Simulation summary

Ti2Ge3C5 in P3m1, No. 156 by DFT-r2SCAN (remark: doubtful) -> c-axis component of the lattice thermal conductivity tensor at 300 K 44.27 W/(m K)
MgHgZn2Se4 in R3m, No. 160 by DFT-PBEsol (remark: doubtful) -> c-axis component of the lattice thermal conductivity tensor at 300 K 0.471 W/(m K)
CuGa2AsS2 in I-4m2 by DFT-r2SCAN (remark: doubtful) -> c-axis component of the lattice thermal conductivity tensor at 300 K 8.008 W/(m K)
ordered Cd0.25Zn0.75O in P-4m2, No. 115 by DFT-PBEsol (remark: doubtful: two programs disagree under PBEsol) -> c-axis component of the lattice thermal conductivity tensor at 300 K 8.503 W/(m K)
2H-WSe2, +4.5% shear strain between [11-20] and [0001] by rVV10 (remark: doubtful: two programs disagree under rVV10) -> c-axis component of the lattice thermal conductivity tensor at 300 K 1.927 W/(m K) [measured: unstrained WSe2 (P63/mmc): thermal conductivity = 2.2 W/(m K) (along c, 295 K, time-domain thermoreflectance)]
InGaAl6N8 in P3m1, No. 156 by DFT-PBEsol (remark: doubtful: two programs disagree under PBEsol) -> c-axis component of the lattice thermal conductivity tensor at 300 K 27.34 W/(m K)
ordered Ge0.5Si0.5C in P-6m2, No. 187, +1.5% uniaxial strain along [1-100] by rev-vdW-DF2 (remark: doubtful: two programs disagree under rev-vdW-DF2) -> c-axis component of the lattice thermal conductivity tensor at 300 K 1.732 W/(m K)
ferroelectric LiTaO3, +1.5% uniaxial strain along [0001] by DFT-r2SCAN (remark: doubtful) -> c-axis component of the lattice thermal conductivity tensor at 300 K 8.274 W/(m K) [measured: unstrained LiTaO3 (R3c): thermal conductivity = 4.2 W/(m K) (single crystal)]
tetragonal AgGaS2 by DFT-PBEsol (remark: doubtful: two programs disagree under PBEsol) -> c-axis component of the lattice thermal conductivity tensor at 300 K 1.544 W/(m K), average lattice thermal conductivity of the isotopically pure crystal at 300 K 1.716 W/(m K) [measured: thermal conductivity = 1.4 W/(m K) (along c, 300 K)]
ScIn3GaN5 in R3m, No. 160 by DFT-PBEsol (remark: doubtful) -> c-axis component of the lattice thermal conductivity tensor at 300 K 22.01 W/(m K)
InAlAsBi in P-4m2, No. 115 by DFT-r2SCAN (remark: doubtful: two programs disagree under PBEsol) -> c-axis component of the lattice thermal conductivity tensor at 300 K 3.497 W/(m K)
Sc3In2YN6 in P-3m1, No. 164 by DFT-PBEsol (remark: doubtful: two programs disagree under PBEsol) -> c-axis component of the lattice thermal conductivity tensor at 300 K 6.864 W/(m K)
In6PAs3Sb2 in P3m1 by DFT-PBEsol (remark: doubtful; metallic, and in good metals electrons carry most of the heat; the lattice part leaves out scattering by electrons, so may be too high) -> c-axis component of the lattice thermal conductivity tensor at 300 K 6.672 W/(m K)
2H-SnS2 in P-3m1 by r2SCAN+D3(BJ) (remark: doubtful: two programs disagree under rev-vdW-DF2) -> c-axis component of the lattice thermal conductivity tensor at 300 K 2.325 W/(m K) [measured: SnS2 (P-3m1): thermal conductivity = 3.45 W/(m K) (nanostructure, 16 nm, in the basal plane, 295 K, microfabricated thermoelectric measurement platform)]
In2SSe2 in I4_1md, No. 109 by DFT-r2SCAN (remark: doubtful) -> c-axis component of the lattice thermal conductivity tensor at 300 K 1.458 W/(m K)
GaS in R-3m by r2SCAN+D3(BJ) (remark: doubtful: two programs disagree under rev-vdW-DF2) -> c-axis component of the lattice thermal conductivity tensor at 300 K 2.647 W/(m K) [measured: GaS (P63/mmc): thermal conductivity = 10 W/(m K) (single crystal, in the basal plane, 295 K, steady-state heat flow)]
wurtzite GaSb by DFT-r2SCAN (remark: doubtful) -> c-axis component of the lattice thermal conductivity tensor at 300 K 27.55 W/(m K) [measured: GaSb (zincblende, F-43m): thermal conductivity = 0.35 W/(cm K) (300 K)]
LuAlCO in P6_3mc, No. 186 by DFT-PBEsol (remark: doubtful) -> c-axis component of the lattice thermal conductivity tensor at 300 K 17.03 W/(m K)
Al2B3N5 in R3m, No. 160, -0.75% biaxial strain in the (0001) plane by DFT-r2SCAN (remark: doubtful) -> c-axis component of the lattice thermal conductivity tensor at 300 K 47.60 W/(m K)
ordered Mg0.25Zn0.75O in R3m, No. 160 by DFT-PBEsol (remark: doubtful) -> c-axis component of the lattice thermal conductivity tensor at 300 K 22.32 W/(m K)
2H-MoTe2 in P63/mmc by rVV10 (remark: doubtful: two programs disagree under rVV10) -> c-axis component of the lattice thermal conductivity tensor at 300 K 2.135 W/(m K) [measured: thermal conductivity = 2.5 W/(m K) (single crystal, along c, 300 K, TDTR)]
3R-MoSe2 by rVV10 (remark: doubtful) -> c-axis component of the lattice thermal conductivity tensor at 300 K 3.195 W/(m K) [measured: MoSe2 (P63/mmc): thermal conductivity = 2.5 W/(m K) (along c, 295 K, time-domain thermoreflectance)]
Ag2HgGeTe4 in I-42m, No. 121 by DFT-PBEsol (remark: doubtful: two programs disagree under PBEsol) -> c-axis component of the lattice thermal conductivity tensor at 300 K 1.152 W/(m K)
TiSiC2 in P-4m2, No. 115 by DFT-r2SCAN (remark: doubtful: two programs disagree under PBEsol) -> c-axis component of the lattice thermal conductivity tensor at 300 K 68.63 W/(m K)
InBN2 in P-4m2, No. 115, +1.5% biaxial strain in the (110) plane by DFT-PBEsol (remark: doubtful: two programs disagree under PBEsol) -> c-axis component of the lattice thermal conductivity tensor at 300 K 27.03 W/(m K)
ordered Ga0.75Al0.25P in P3m1, No. 156 by DFT-r2SCAN (remark: doubtful) -> c-axis component of the lattice thermal conductivity tensor at 300 K 50.01 W/(m K)
MgCdHg2Te4 in P-42m by DFT-PBEsol (remark: doubtful) -> c-axis component of the lattice thermal conductivity tensor at 300 K 1.172 W/(m K)
Lu2Sc2InN5 in R3m by DFT-r2SCAN (remark: doubtful) -> c-axis component of the lattice thermal conductivity tensor at 300 K 6.003 W/(m K)
ordered ZnS0.2Se0.8 in R3m, No. 160 by DFT-PBEsol (remark: doubtful) -> c-axis component of the lattice thermal conductivity tensor at 300 K 12.15 W/(m K)
Mg2Zn3S4Te in R3m, No. 160 by DFT-PBEsol (remark: doubtful) -> c-axis component of the lattice thermal conductivity tensor at 300 K 1.971 W/(m K)
ScTaO4 in I-4m2, No. 119 by DFT-r2SCAN (remark: doubtful: two programs disagree under PBEsol) -> c-axis component of the lattice thermal conductivity tensor at 300 K 4.619 W/(m K)
ordered Ga0.25Al0.75N in R3m, No. 160 by DFT-r2SCAN (remark: doubtful) -> c-axis component of the lattice thermal conductivity tensor at 300 K 61.00 W/(m K)